Computed values

With DFT (LDA), we obtain for HfVO4 (space group P2_1, no. 4) (remark: doubtful) a magnetic moment of 0.17 μB per atom.
With PET-MAD-S 1.6 (machine-learned potential), we obtain for Ni2CuSn (space group Ama2, no. 40) (-2.4% (001) biaxial strain) an energy relative to the unstrained cell of 11.36 meV/atom and a mean in-plane stress, positive in tension of -5.622 GPa.
With DFT-PBEsol, we obtain for polar orthorhombic ZrO2 (-0.5% (001) biaxial strain) a computed band gap of 3.86 eV. As measured, unstrained ZrO2 (monoclinic, P21/c) has a band gap of 5.83 eV (direct).
With DFT-PBE, we obtain for high tridymite (SiO2) (-3% (11-20) biaxial strain) (remark: doubtful) a hole mass (harmonic mean over directions) of 1.478 m_e and an energy relative to the unstrained cell of 21.68 meV/atom.
With DFT-r2SCAN, we obtain for a freestanding sheet of SnSe2 (both in-plane lattice constants changed by +2.4%) (remark: without LO-TO splitting) a highest zone-center phonon of 249 cm⁻¹.
Calculations on Na2S (space group P6_3/mmc, no. 194) (at 8 GPa) with DFT-PBE yield a lattice constant a of 4.481 Å, a lattice constant c of 5.895 Å, a density of 2.528 g/cm³, a mean distance to the nearest neighbour of 2.707 Å, a shortest distance from S to its first shell of neighbours of 2.587 Å and a longest distance from S to its first shell of neighbours of 2.587 Å. Experiment gives Na2S (Fm-3m) at ambient pressure a density of 1.856 g/cm³ (293 K).
With PBE+U, we obtain for Cu6MnV2F18 (space group P-3m1, no. 164) a formation energy of -2.25 eV per atom.
Calculations on GaAl2N3 (space group C222, no. 21) (+3% (100) biaxial strain) with PBE0@PBE yield a computed band gap of 4.85 eV. In experiments on GaAl2N3 (alloy, P63mc), the band gap is 4.87 eV (film, optical transmittance and reflectance).
With r2SCAN+rVV10, we obtain for AuCu3-type ScIn3 (space group Pm-3m) (remark: doubtful) a mean Fermi velocity of 6.109 10⁵ m/s.
Calculations on WO3 (space group Cmcm, no. 63) with DFT-PBE yield a volume of 14.4 Å³ per atom. In experiments on WO3 (P21/c), the volume is 13.22 Å³/atom (diffraction).
Calculations on ZrIr3Si3Ge (space group Pm, no. 6) with DFT-PBEsol yield a formation energy of -0.62 eV per atom.
With DFT-PBE, we obtain for WReSe2Te2 (space group P3m1, no. 156) (remark: doubtful: it includes the strain energy of another functional's geometry) a formation energy of -0.04 eV per atom.
With DFT-PBE, we obtain for Mn8Hg4B (space group Fd-3m) a magnetic moment of 2.40 μB per atom.
Calculations on K2NF (space group P-6m2, no. 187) (at 5 GPa) with DFT-PBE yield a density of states within about 0.2 eV of the Fermi level of 0.865 states/eV per atom.
Calculations on a sheet of Ga6Te3Se2S (+6% uniaxial strain along a shortest lattice vector, other dimensions held) with PBE0 yield a computed smallest direct gap of 2.223 eV.
With DFT-PBEsol, we obtain for RuRhAg2 (space group P4/mmm, no. 123) a formation energy of 0.69 eV per atom.
With DFT-PBE, we obtain for YIn2GaO6 (space group R3, no. 146) an elastic constant C33 of 195.7 GPa and an elastic constant C44 of 54.94 GPa.
Calculations on zinc-blende ScN (space group F-43m) with DFT-PBEsol yield a density of 3.455 g/cm³, a mean distance to the nearest neighbour of 2.096 Å, a lattice constant a of 4.840 Å and a mean distance from the Sc site to its 4 nearest neighbours of 2.096 Å. As measured, ScN (cubic, Fm-3m) has a density of 4.21 g/cm³ (theoretical density).
With PBE+D3(BJ), we obtain for BiSbTe3 (space group P2_1/m, no. 11) (-1% (001) biaxial strain) a volume of 32.6 Å³ per atom.
Calculations on MgCd2ZnS4 (space group P3m1, no. 156) (uniaxially strained by +1.6% along [11-20], zero transverse strain) with mBJ yield a hole mass (harmonic mean over directions) of 0.809 m_e.
With DFT (LDA), we obtain for In3NPAs (space group P3m1, no. 156) a volume of 22.3 Å³ per atom.
With SevenNet-0 (machine-learned potential), we obtain for BaPbSn2O6 (space group Pmm2, no. 25) (+1% (100) biaxial strain) a volume of 14.7 Å³ per atom.
Calculations on NiTi2 (space group Fm-3m, no. 225) with DFT-PBE yield a bulk modulus of 118 GPa.
Calculations on BiCl3 (space group Pm-3m, no. 221) with DFT-PBEsol yield a lowest optical phonon at the zone centre (negative if imaginary) of -27.40 cm⁻¹ and a birefringence (extraordinary less ordinary index) of 0.000.